Calculated properties

formula & symmetry & system & measured & theory & remark & volume [Å³/atom] \\
\hline
orthorhombic oxygen & Cmme & - & - & r²SCAN+D3(BJ) & doubtful & 11.8 \\
rhombohedral B$_2$PAs & R3m & (10$\bar{1}$0) biaxial strain, ε = -1.2% & - & GFN1-xTB (tight binding) & - & 12.3 \\
monoclinic Ag$_7$Pb$_3$ & C2/m & at p = 7.5 GPa & - & SevenNet-l3i5 (machine-learned potential) & - & 19.6 \\
wurtzite gallium arsenide & P6$_3$mc & - & GaAs (F-43m): volume = 22.59 Å³/atom (diffraction) & PBEsol & - & 22.7 \\
tetragonal Hf$_8$Ru$_3$Au & P4/mmm & - & - & PET-OMat-S (machine-learned potential) & - & 19.1 \\
tetragonal CoPt$_3$ & P4/nmm & - & CoPt3 (Pm-3m): volume = 14.06 Å³/atom (diffraction) & PBEsol & - & 14.0 \\
L12 TiNi$_3$ & Pm$\bar{3}$m & - & TiNi3 (P63/mmc): volume = 11.67 Å³/atom (diffraction) & LDA & - & 10.9 \\
rhombohedral BC$_2$V$_6$ & R$\bar{3}$ & (0001) biaxial strain, ε = -1% & - & r2SCAN & - & 10.8 \\
tetragonal BaPd$_3$Ge & I4mm & - & - & r2SCAN & - & 20.7 \\
Ti2Sn2S5Se3 & P3m1 & - & - & r²SCAN+D3(BJ) & - & 22.2 \\
hexagonal TaZrSe$_2$ & P6$_3$/mmc & - & - & AM05 & - & 20.8 \\
Sr3Au6Zn3AlGa2 & F222 & -0.5% biaxial strain in the (010) plane & - & r2SCAN & - & 21.5 \\
cubic La$_6$BiSe$_8$ & Fm$\bar{3}$m & - & - & HSE06 & - & 29.8 \\
orthorhombic Fe$_{14}$CoIn & Cmmm & - & - & PET-OMat-S (machine-learned potential) & - & 12.1 \\
anti-rutile dititanium nitride & - & -3% [001] uniaxial strain & unstrained Ti2N (P42/mnm): volume = 12.37 Å³/atom (diffraction) & OFR2 & - & 12.0 \\
orthorhombic SrPb$_2$Se$_3$ & Immm & - & - & revTPSS & - & 29.9 \\
rhombohedral SrMg$_2$Au$_2$Pb$_2$ & R$\bar{3}$m & - & - & HSE06 & - & 24.9 \\
rhombohedral In$_4$Al$_3$N$_4$Sb$_3$ & R3m & - & - & PBEsol & - & 19.6 \\
tetragonal Pb$_4$As$_2$O & I4mm & - & - & MACE-MPA-0 (machine-learned potential) & - & 26.6 \\
tetragonal Ca$_4$PS$_2$Cl & I4/mmm & - & - & OFR2 & - & 23.1 \\
AlPSe & P21/m & - & - & HSE06+D3 & - & 25.4 \\
C12H6N2O2S & P21/c & - & volume = 10.99 Å³/atom (120 K, diffraction) & rVV10 & - & 10.7 \\
monoclinic MgGaAlS$_3$Se & Cc & - & - & PBEsol & - & 22.5 \\
monoclinic In$_2$Ga$_3$P$_4$As & Cm & -2% [100] uniaxial strain & - & PBEsol & - & 22.3 \\